[LDA] Ba1 Bi1 Cl1 O2 (Cmcm, no. 63), (100) surface, 5.8-Å-thick slab: ionization potential = 6.5 eV
[LAK] C1 N1 Na1 O1 (R3m, no. 160), (11-20) surface, 6.9-Å-thick slab: ionization potential = 6.5 eV
[PBE+D3(BJ)] As2 Br2 Sc1 V1 (Pm, no. 6), two-dimensional crystal, 2-layer-thick film (remark: doubtful): ionization potential = 5.0 eV
[HSE06@PBE] Pt2 S4 Se2 Zr1, two-dimensional crystal: ionization potential = 6.4 eV
[LDA] In4 S1 Se3 (Cm, no. 8), two-dimensional crystal, 2-layer-thick film (remark: doubtful): ionization potential = 5.9 eV
[PBE] As1 K2 Sb1 Sn2 (P3m1, no. 156), (11-20) surface, 4.3-Å-thick slab: ionization potential = 3.1 eV
[r2SCAN] Br3 Ge4 I5, two-dimensional crystal (remark: doubtful): ionization potential = 6.0 eV
[revTPSS] Al1 Ga1 In1 Sb3 (P3m1, no. 156), (11-20) surface, 8.9-Å-thick slab: ionization potential = 4.7 eV
[HSE06] In1 N3 Sc1 Y1, slab cut parallel to the (010) plane, ca. 7 Å thick, in the ordered crystal's own setting, outermost Y sites occupied by Ga: ionization potential = 5.2 eV
[PBEsol] ScBiSSeTe, sheet (remark: doubtful): ionization potential = 5.5 eV
[PBE] Cu1 Sc1 Te2 (P3m1, no. 156), (11-20) surface, 4.2-Å-thick slab: ionization potential = 5.1 eV
[BLYP] AgReO4 (I41/a), (001) surface, 5.8 Å film: ionization potential = 7.3 eV
[r2SCAN+D3(BJ)] zinc-blende boron phosphide (F-43m, no. 216), (110) surface, 6.4-Å-thick slab: ionization potential = 6.0 eV
[AM05] β-Si3N4 (P63/m), (0001) surface, 4.4 Å film: ionization potential = 5.8 eV
[LDA] Mo1 Te4 W1 (Cm, no. 8), two-dimensional crystal, 3-layer-thick film (remark: doubtful): ionization potential = 5.0 eV
[optB88-vdW] Ga1 In1 Se1 Te1 (R3m, no. 160), two-dimensional crystal, 3-layer-thick film (remark: doubtful): ionization potential = 4.9 eV
[PBE0@PBE] In2Ga2SSe3 (Cm), sheet, 1 layer (remark: doubtful): ionization potential = 6.8 eV
[PBE] palladium ditelluride (Pa-3, no. 205), (001) surface, 6.6-Å-thick slab: ionization potential = 4.9 eV
[r2SCAN] InGaTe5 (I-4), (100) surface, 11.9 Å film: ionization potential = 5.6 eV
[PBE] C1 Ge1 Si2 (R3m, no. 160), (11-20) surface, 3.6-Å-thick slab: ionization potential = 5.0 eV
[WC] Ga3 In2 P5 (Imm2, no. 44), (100) surface, 4.0-Å-thick slab: ionization potential = 5.5 eV
[LDA] indium arsenide, slab cut parallel to the (110) plane, ~9 Å thick, outermost As replaced by N: ionization potential = 5.1 eV
[PBE] sphalerite (zinc sulfide), (110) surface, 3.9-Å-thick slab: ionization potential = 6.1 eV [experimental value: ionisation energy 7.5 eV ((110) face, photoemission)]
[HSEsol] rhombohedral germanium telluride, (11-20) surface, 22.9-Å-thick slab: ionization potential = 4.9 eV